Computed values

LaIn3 (No. 221), spin-orbit: if heavy by phonons alone in r2SCAN, at 300 K => phonon-limited resistivity at 300 K in r2SCAN, with any correction for spin-orbit coupling 18.19 μΩ cm, mean free path of electrons at 300 K in r2SCAN, with any correction for spin-orbit coupling 7.4 nm
Na2N2F (No. 166) by DFT (r2SCAN) => density 2.43 g/cm³, energy above competing phases 20 meV/atom, cohesive energy 3.77 eV/atom, states at Fermi level 0.39 per eV per atom
Ag2MgGeO4 (No. 7), temperature: 600, bands: hse06, carriers: electrons, doping: 19 by strained cells' stresses (r2SCAN) => longitudinal modulus, as AMSET was given it 122 GPa
LaAu3Ga4 (No. 123) by r2SCAN+rVV10 => energy of formation -0.53 eV per atom
Sc4Ni3Al16 (P4/mmm) by DFT (r2SCAN) => net moment 0.00 μB per atom
TlPbCuAs2S5 (No. 2) by r2SCANh => net moment 0.00 μB per atom
LiMgIn (No. 194) by G₀W₀@r2SCAN => lifetime of electrons at 2 eV by G0W0 7.6 fs, inelastic mean free path of electrons at 2 eV by G0W0 7.4 nm, inelastic mean free path of electrons at 5 eV by G0W0 1.9 nm, lifetime of holes at 2 eV by G0W0 5.9 fs, inelastic mean free path of holes at 2 eV by G0W0 5.1 nm
FeB-type YCu (Pnma) by DFT (r2SCAN) => energy of formation -0.24 eV per atom [lab value: YCu (Pm-3m): formation enthalpy -39 kJ/mol]